Calculated properties

Task: estimate the r2SCAN meta-GGA result for Na<sub>2</sub>BaSiTe<sub>4</sub> [I-42m] (remark: without LO-TO splitting).
Answer: highest Γ-point phonon frequency 347 1/cm

Task: estimate the HSE06 hybrid DFT result for Ga<sub>4</sub>C<sub>3</sub> [R-3m] (-1.6% biaxial strain parallel to (0001)) (remark: without LO-TO splitting).
Answer: highest Γ-point phonon frequency 697 1/cm

Task: estimate the MACE-MPA-0 (machine-learned potential) result for BaAg<sub>2</sub>SnS<sub>4</sub> [I222] (-2.4% [010] uniaxial strain) (remark: without LO-TO splitting).
Answer: highest Γ-point phonon frequency 324 1/cm

Task: estimate the GGA-PBEsol result for AuAgBaF6 [C2] (+2.25% shear strain between [001] and [010]) (remark: without LO-TO splitting).
Answer: highest Γ-point phonon frequency 589 1/cm

Task: estimate the r2SCAN meta-GGA result for ScAgTe<sub>2</sub> [P-42<sub>1</sub>m] (remark: without LO-TO splitting).
Answer: highest Γ-point phonon frequency 197 1/cm

Task: estimate the r2SCAN meta-GGA result for MgHgZnS<sub>3</sub> [Cm] (remark: without LO-TO splitting).
Answer: highest Γ-point phonon frequency 353 1/cm

Q: What does BEEF-vdW give for InAlCl<sub>6</sub> [C2] (remark: without LO-TO splitting)?
A: The highest Γ-point phonon frequency is 347 1/cm.

Q: What does GGA-PBEsol give for Co<sub>2</sub>Ni<sub>4</sub>In<sub>2</sub>BC [I4/mmm] (fixed Ir<sub>2</sub>Ni<sub>4</sub>In<sub>2</sub>BC cell) (remark: without LO-TO splitting)?
A: The highest Γ-point phonon frequency is 644 1/cm.

Task: estimate the MACE-MPA-0 (machine-learned potential) result for Al4P3As [P-4m2] (-1% biaxial strain in the (001) plane) (remark: without LO-TO splitting).
Answer: highest Γ-point phonon frequency 459 1/cm

Q: What does GGA-PBEsol give for Ba<sub>2</sub>CdIn [Fm-3m] (fixed Ba<sub>2</sub>ZnIn cell) (remark: without LO-TO splitting)?
A: The highest Γ-point phonon frequency is 101 1/cm.

Task: estimate the GGA-PBEsol result for FePSe [Pmn2<sub>1</sub>] (remark: without LO-TO splitting).
Answer: highest Γ-point phonon frequency 405 1/cm

Task: estimate the r2SCAN meta-GGA result for Fr2TlInCl6 [Fm-3m] (remark: without LO-TO splitting).
Answer: highest Γ-point phonon frequency 281 1/cm

Q: What does r2SCAN meta-GGA give for TlAgCd<sub>2</sub>F<sub>4</sub>Cl<sub>2</sub> [I4mm] (1 GPa) (remark: without LO-TO splitting)?
A: The highest Γ-point phonon frequency is 463 1/cm.

Task: estimate the GGA-PBEsol result for Al5Sb3Te3 [Pmm2] (remark: without LO-TO splitting).
Answer: highest Γ-point phonon frequency 353 1/cm

In the lab, Cu3N (cubic anti-ReO3, Pm-3m) shows a highest zone-centre phonon of 629.1 cm⁻¹ (film, FTIR reflectivity and transmissivity).
Q: What does PBEsol+D3(BJ) give for cuprous nitride [Pm-3m] (+2.25% biaxial (001) strain at constant perpendicular cell length) (remark: without LO-TO splitting)?
A: The highest Γ-point phonon frequency is 735 1/cm.

Task: estimate the GGA-PBEsol result for La<sub>2</sub>Zn<sub>4</sub>AlGa<sub>3</sub> [C222] (remark: without LO-TO splitting).
Answer: highest Γ-point phonon frequency 265 1/cm

Task: estimate the r2SCAN meta-GGA result for In<sub>2</sub>AlNSb<sub>2</sub> [P3m1] (remark: without LO-TO splitting).
Answer: highest Γ-point phonon frequency 687 1/cm

Task: estimate the LDA+SOC result for dhcp gold (remark: without LO-TO splitting).
Answer: highest Γ-point phonon frequency 158 1/cm

Task: estimate the HSE06 hybrid DFT result for SnGe<sub>4</sub>C [P3m1] (remark: without LO-TO splitting).
Answer: highest Γ-point phonon frequency 635 1/cm

Q: What does PET-OMAD-S (machine-learned potential) give for In3GaAs4 [P-4m2] (+1.5% biaxial strain in the (110) plane) (remark: without LO-TO splitting)?
A: The highest Γ-point phonon frequency is 234 1/cm.

Q: What does MEAM (force field) give for γ′-TiCo<sub>3</sub> (-2.4% biaxial strain parallel to (111)) (remark: without LO-TO splitting)?
A: The highest Γ-point phonon frequency is 306 1/cm.

Task: estimate the SevenNet-0+D3(BJ) (machine-learned potential) result for Rb<sub>3</sub>Al<sub>2</sub>GaBi<sub>3</sub>H<sub>3</sub> [R3] (remark: without LO-TO splitting).
Answer: highest Γ-point phonon frequency 1578 1/cm

Q: What does MACE-MPA-0 (machine-learned potential) give for MgLa2ZrO6 [R-3] (on the lattice of MgLa2TiO6) (remark: without LO-TO splitting)?
A: The highest Γ-point phonon frequency is 755 1/cm.

Q: What does SevenNet-0 (machine-learned potential) give for Pb2CGe [Fmm2] (remark: without LO-TO splitting)?
A: The highest Γ-point phonon frequency is 554 1/cm.